Calculated properties

[PBE0@PBE] ordered Mg₀.₅Zn₀.₅Se in P3m1, (0001) in-plane biaxial strain of +1.6%: computed direct band gap = 3.214 eV
[DFT (r2SCAN)] YPb₃ in Pm-3m: V/N = 28.7 Å^3/atom; vs expt.: volume 28.05 Å³/atom (diffraction)
[DFT (PBE)] MnMgSe₂ in R3m (remark: not the ground state): formation energy from the elements = -0.82 eV atom⁻¹
[DFT (PBE)] Si3Ge2C3 in Cmm2, -0.75% biaxial strain in the (001) plane: V/N = 13.4 Å^3/atom